{"formula": "Nb2WVO8", "sg": "P2/m", "xc": "DFT (LDA)", "mean interatomic distance between niobium and its 6 nearest neighbouring atoms [angstrom]": 2.026}
{"formula": "BiSbSeTe2", "sg": "C2/m", "case": "sheet, 2 layers", "xc": "PBE+D3(BJ)", "electron affinity χ [eV]": 4.5}
{"formula": "ordered AlP0.4As0.6", "sg": "Cm", "case": "V_{P}^0 defect (site 1 of 2), 30-atom host supercell, chemical potentials taken from the elemental phases", "xc": "DFT-PBE", "remark": "doubtful: it includes the strain energy of another functional's geometry", "defect formation energy [eV]": 4.0}
{"formula": "PbMgSSe", "sg": "R3m", "case": "Ga_{Pb} defect, sublattice concentration 1/7", "xc": "DFT-PBEsol", "a [angstrom]": 3.955, "lattice parameter c [angstrom]": 19.90, "mean dopant–neighbour distance over the 6 closest atoms [angstrom]": 2.896, "volume change per atom [%]": -1.892}
{"formula": "HfRuP", "sg": "P31m", "case": "B substituting for P (next to 6 Hf and 3 Ru), 1 in 9", "xc": "DFT-PBEsol", "density of states within about 0.4 eV of the Fermi energy [states/eV per atom]": 0.474}
{"formula": "NbMoAl10", "sg": "R-3", "case": "Ga_{Al} defect (next to 9 Al and 3 Mo), sublattice concentration 1/40", "xc": "PET-OMat-S (machine-learned potential)", "energy of substitution [eV]": 0.3}
{"formula": "Ti2AgZn", "sg": "P4/mmm", "xc": "MACE-MPA-0 (machine-learned potential)", "E_form [eV/atom]": 0.0}
{"formula": "Ti2NbN3", "sg": "Immm", "xc": "DFT-PBE", "a [angstrom]": 3.040, "unit-cell edge length b [angstrom]": 4.310, "lattice parameter c [angstrom]": 9.160}
{"formula": "Pb3SiGe2Sn2", "sg": "Fmm2", "xc": "DFT-PBEsol", "mean atomic volume [Å3/atom]": 32}
{"formula": "(11-20) CdZn2Se3 surface", "sg": "P3m1", "case": "6.1 Å thick", "xc": "HSE06@PBE", "ionization potential [eV]": 6.3}
{"formula": "GaAl2N3", "sg": "Pm", "case": "In_{Ga} defect (site 1 of 2), sublattice concentration 1/4", "xc": "DFT-PBE", "energy of substitution [eV]": 1.7}
{"formula": "Mg3ZnGe4Te12", "sg": "Pm", "xc": "DFT-PBEsol", "mass density [g/cm^3]": 5.641, "⟨dNN⟩ [angstrom]": 2.772, "a [angstrom]": 9.936, "unit-cell edge length b [angstrom]": 4.298, "lattice parameter c [angstrom]": 13.51, "conventional-cell β [deg]": 90.01}
{"formula": "titanium dioxide (TiO2)", "case": "(001) surface slab, ≈9 Å thick, O → S substitution at the outermost O sites", "xc": "DFT-PBE", "⟨dNN⟩ [angstrom]": 1.927, "thickness between the outermost atoms [angstrom]": 9.044, "nearest-neighbour distance from a substitution site to the rest of the slab [angstrom]": 2.217}
{"formula": "A15 V3Ge", "case": "Ga_{Ge} defect, sublattice concentration 1/8", "xc": "DFT-PBEsol", "density of states within about 0.4 eV of the Fermi energy [states/eV per atom]": 1.299}
{"formula": "ordered K0.75Na0.25Au2", "sg": "P3m1", "xc": "PBE+D3", "remark": "doubtful: it includes the strain energy of another functional's geometry", "E_form [eV/atom]": -0.2}
{"formula": "InGa3Al2As2N4", "sg": "Cm", "xc": "SevenNet-0 (machine-learned potential)", "mean atomic volume [Å3/atom]": 15}
{"formula": "scheelite strontium tungstate", "sg": "I41/a", "case": "Ta_{W} defect, sublattice concentration 1/4", "xc": "DFT-PBEsol", "remark": "doubtful: it relaxed to a cell whose proportions differ from the given one's by over 8%", "calculated widest gap in the density of states around EF [eV]": 4.142, "calculated E_LUMO − E_HOMO [eV]": 0.000}
{"formula": "corundum-type titanium(III) oxide", "sg": "R-3c", "xc": "DFT-r2SCAN", "mean atomic volume [Å3/atom]": 10, "expt.": "volume = 10.53 Å³/atom (diffraction)"}
{"formula": "SiGe5", "sg": "I-4m2", "case": "(100) surface, 8.0 Å film, hydrogen-capped", "xc": "DFT-PBE", "remark": "doubtful: it includes the strain energy of another functional's geometry", "E_surf with the bulk solid and H2 molecules as reference states [J/m2]": 0.331}
{"formula": "InGaSeTe", "sg": "P3m1", "case": "Bi_{Se} defect (next to 3 In), sublattice concentration 1/8", "xc": "PBE+D3(BJ)", "remark": "doubtful", "total spin moment ms of the cell [μ_B]": 0.156, "largest on-site spin moment [μ_B]": 0.009}
{"formula": "SnSi5Ge6", "sg": "Cm", "xc": "mBJ", "remark": "doubtful", "me* [m_0]": 0.30}
{"formula": "NbMoS3Se", "sg": "P3m1", "case": "P substituting for S (site 1 of 3), 1 in 12", "xc": "PBE+D3(BJ)", "density of states within about 0.4 eV of the Fermi energy [states/eV per atom]": 0.458}
{"formula": "VSSe", "sg": "P3m1", "case": "isolated sheet, 1 ML", "xc": "PET-OMat-S (machine-learned potential)", "remark": "doubtful: it includes the strain energy of another functional's geometry", "E_form [eV/atom]": -0.8}
{"formula": "YSc2N3", "sg": "P-3m1", "case": "O_{N} defect (next to 3 Sc and 3 Y), sublattice concentration 1/12", "xc": "DFT (LDA)", "remark": "doubtful: it includes the strain energy of another functional's geometry", "energy of substitution [eV]": -3.4}
{"formula": "antimony sulfoiodide (SbSI)", "sg": "Pnma", "xc": "PBE+D3(BJ)", "a [angstrom]": 8.433, "unit-cell edge length b [angstrom]": 4.056, "lattice parameter c [angstrom]": 10.11, "expt.": "a = 8.49, b = 4.16, c = 10.1 Å (diffraction, on the paper's own axes)"}
{"formula": "In3Ga3AsPSb4", "sg": "Cm", "xc": "DFT-PBE", "E_form [eV/atom]": -0.2}
{"formula": "B2 NiGa", "sg": "Pm-3m", "case": "Cu substituting for Ni, 1 in 16", "xc": "DFT-r2SCAN", "density of states within about 0.4 eV of the Fermi energy [states/eV per atom]": 0.410}
{"formula": "(1 0 0) TiNbGe2Si2 surface", "sg": "C2", "case": "4.3 Å thick", "xc": "revPBE", "remark": "doubtful: it includes the strain energy of another functional's geometry", "surface energy γ [J/m2]": 1.3}
{"formula": "Cs2Pb2Br3Cl3", "sg": "Fmmm", "xc": "MACE-MPA-0+D3(BJ) (machine-learned potential)", "remark": "doubtful: the cell and its end members may not have kept one structure", "CsPbBr3–CsPbCl3 mixing energy (Pm-3m endmembers as reference) [meV atom⁻¹]": 1.116}
{"formula": "SbAsO5", "sg": "C2/c", "xc": "SevenNet-l3i5 (machine-learned potential)", "ΘD (elastic) [K]": 392.8}
{"formula": "BaCaF2Cl2", "sg": "Imma", "xc": "PBE+D4", "calculated band gap [eV]": 5.6}
{"formula": "Cs2ClI", "sg": "R-3m", "xc": "SCAN", "remark": "doubtful: it includes the strain energy of another functional's geometry", "E_form [eV/atom]": -2.0}